Simulation summary

Ba2SiSe4 (space group Ama2, orthorhombic) | r2SCAN+rVV10 shifted to the HSE06 gap | refractive index at 589 nm (along a): 2.38 | refractive index at 589 nm (along b): 2.34 | refractive index at 589 nm (along c): 2.40
Ca5Ga2As6 (space group Pbam) | r2SCAN shifted to the HSE06 gap | refractive index at 589 nm (along a): 3.54 | refractive index at 589 nm (along b): 3.72 | refractive index at 589 nm (along c): 3.67
Np2O2BrCl (space group P4mm, tetragonal) | r2SCAN shifted to the HSE06 gap | refractive index at 589 nm (across c): 2.34 | refractive index at 589 nm (along c): 2.20
LuAg(CO3)2 (space group C2/c, monoclinic) | r2SCAN shifted to the HSE06 gap | refractive index at 589 nm (along b): 1.73 | refractive index at 589 nm (at 8° from c): 1.78 | refractive index at 589 nm (nearly perpendicular to the bc plane): 1.84
MnFe2I8 (space group C2/m, monoclinic) | r2SCAN+U+rVV10 shifted to the HSE06 gap | refractive index at 589 nm (along b): 2.55 | refractive index at 589 nm (at 32° from a): 2.96 | refractive index at 589 nm (at 30° from c): 3.02
La5AgTe8 (space group I-4, tetragonal) | r2SCAN+rVV10 shifted to the HSE06 gap | refractive index at 589 nm (across c): 4.36 | refractive index at 589 nm (along c): 4.11
Ni5V(PO4)6 (space group R3, rhombohedral) | r2SCAN+U shifted to the HSE06 gap | refractive index at 589 nm (across c): 1.92 | refractive index at 589 nm (along c): 1.76
Ba2GeO2S2 (space group P21/m, monoclinic) | r2SCAN shifted to the HSE06 gap | refractive index at 589 nm (along b): 2.01 | refractive index at 589 nm (nearly perpendicular to the bc plane): 2.06 | refractive index at 589 nm (at 5° from c): 2.17
PuSbO5 (space group C2/c, monoclinic) | r2SCAN shifted to the HSE06 gap | refractive index at 589 nm (nearly perpendicular to the ac plane): 1.99 | refractive index at 589 nm (at 3° from c): 2.03 | refractive index at 589 nm (perpendicular to the bc plane): 2.38
monoclinic TlGaS2 | r2SCAN+rVV10 shifted to the HSE06 gap | refractive index at 589 nm (along a): 2.68 | refractive index at 589 nm (along b): 2.68 | refractive index at 589 nm (perpendicular to the ab plane): 2.80 [experiment: refractive index 2.55 (at 1100 nm, in the basal plane, 300 K, reflection and transmission)]
La2Mo3O12 (space group C2/c, monoclinic) | r2SCAN shifted to the HSE06 gap | refractive index at 589 nm (along b): 2.06 | refractive index at 589 nm (nearly perpendicular to the ab plane): 2.11 | refractive index at 589 nm (at 4° from a): 2.11
BaAg(SO4)2 (space group C2/m, monoclinic) | r2SCAN shifted to the HSE06 gap | refractive index at 589 nm (at 15° from a): 1.66 | refractive index at 589 nm (at 17° from c): 2.04 | refractive index at 589 nm (along b): 2.95